First-principles data

We ran PBE on trigonal TiWC (#156) and found that its density is 10.68 g/cm³, its mean distance to the nearest neighbour is 2.122 Å, its lattice constant a is 3.008 Å, its lattice constant c is 4.833 Å and its mean distance from the Ti site to its 3 nearest neighbours is 2.117 Å. We ran PBE on monoclinic ordered Sn₀.₅Si₀.₅O₂ (#3) and found that its electron effective mass is 0.53 m_e. We ran r2SCAN on monoclinic silver carbonate and found that its volume is 12.5 Å³/atom. As measured, it has a volume of 12.57 Å³/atom (diffraction). When monoclinic W₂MoSi₆ (#12) is calculated with SevenNet-l3i5 (machine-learned potential), the bulk modulus is 215 GPa. We ran PBEsol on L12 Pt₃Pb (#221) and found that its volume is 16.8 Å³/atom. Measurements on it find a volume of 16.71 Å³/atom (diffraction). We ran PBE on monoclinic ordered Hf₀.₃₇₅Ti₀.₆₂₅Si (#6) (under biaxial strain of +0.5% in the (001) plane) and found that its volume is 15.9 Å³/atom. We ran LDA (VWN) on cubic TiRuCoNi (#216) and found that its calculated band gap is 0.00 eV. We ran PBEsol on Heusler MnNi2Ge (Fm-3m) (+1.5% uniaxial strain along [001]) and found that its density of states within about 0.2 eV of the Fermi level is 0.660 states/eV per atom, its mean Fermi velocity is 4.018 10⁵ m/s, its spin polarisation near the Fermi level is -25.36 %, its largest spin moment on one atom is 3.245 μB, its energy relative to the unstrained cell is -0.006 meV/atom and its uniaxial stress, positive in tension is -0.041 GPa. We ran SCAN on cubic Ba₂ZrTiO₆ (#225) (at p = 15 GPa) and found that its calculated smallest direct gap is 2.983 eV. When gamma′-AlPt₃ (in the FePt₃ lattice) is calculated with SevenNet-0 (machine-learned potential), the lowest optical phonon at the zone centre (negative if imaginary) is 77.47 cm⁻¹. We ran PET-MAD-S 1.6+D3(BJ) (machine-learned potential) on monoclinic Sc₅InN₆ (#12) and found that its shear modulus (Hill average) is 151.4 GPa, its Young's modulus (Hill average) is 362.4 GPa, its Poisson's ratio (Hill average) is 0.196, its longitudinal speed of sound in a polycrystal is 8.813 km/s, its transverse speed of sound in a polycrystal is 5.418 km/s and its elastic Debye temperature is 791.8 K. When CsGaS₂-mC16 (under biaxial strain of -2.4% in the (001) plane) is calculated with PBE, the lattice constant a is 7.546 Å, the lattice constant b is 12.09 Å, the lattice constant c is 6.031 Å, the density is 3.462 g/cm³, the mean distance to the nearest neighbour is 2.654 Å and the shortest distance from Ga to its first shell of neighbours is 2.324 Å. When CsGaS2 (monoclinic KFeS2 type, chains, C2/c) is measured, a = 7.388, b = 12.128, c = 5.899 Å (single crystal, 293 K, single-crystal XRD, on the paper's own axes). When monoclinic sodium ferrite (#12) (under biaxial strain of -1% in the (100) plane) is calculated with WC+U, the largest spin moment on one atom is 4.160 μB. When unstrained NaFeO2 (β, Pna21) is measured, the ordered moment is 4.2 μB (for Fe, 290 K). When zinc-blende CdS (F-43m) is calculated with PBE, the volume is 26.0 Å³/atom. Experiment gives it a volume of 24.81 Å³/atom (diffraction). We ran HSE06@PBE on orthorhombic MgZr₂O₅ (#63) (under biaxial strain of +0.75% in the (001) plane) and found that its calculated band gap is 6.36 eV. When tetragonal GeZrSi₂O₈ (#119) is calculated with PBE, the formation energy is -2.42 eV/atom. When hexagonal Nb₇Mn₆B₆C₂ (#175) is calculated with PBE, the formation energy is -0.45 eV/atom. We ran PBEsol on monoclinic lanthanum scandate (#11) (in the LaYO₃ lattice) and found that its mean distance to the nearest neighbour is 2.163 Å and its mean distance from the Sc site to its 7 nearest neighbours is 2.344 Å. When tetragonal K₂SbNbO₆ (#123) (at p = 20 GPa) is calculated with PBEsol, the volume is 11.5 Å³/atom. When a nanosheet of manganese(II) bromide (in the FeBr₂ lattice) is calculated with PBE, the largest spin moment on one atom is 4.385 μB. When tetragonal Ba₄HfZrTi₂O₁₂ (#139) (under biaxial strain of -0.5% in the (001) plane) is calculated with PET-OMat-S (machine-learned potential), the volume is 14.0 Å³/atom. When titanium dioxide-B (-1% [010] uniaxial strain) is calculated with Buckingham (force field), the volume is 11.9 Å³/atom. Measurements on unstrained TiO2 (P42/mnm) find a volume of 10.41 Å³/atom (diffraction). We ran SevenNet-l3i5 (machine-learned potential) on Y2NAs (P3m1) (remark: doubtful: it relaxed to a cell whose proportions differ from the given one's by over 8%) and found that its formation energy is -1.14 eV/atom. When trigonal NbWC (#156) (-0.5% [11-20] uniaxial strain) is calculated with PET-OMAD-S (machine-learned potential), the volume is 13.0 Å³/atom.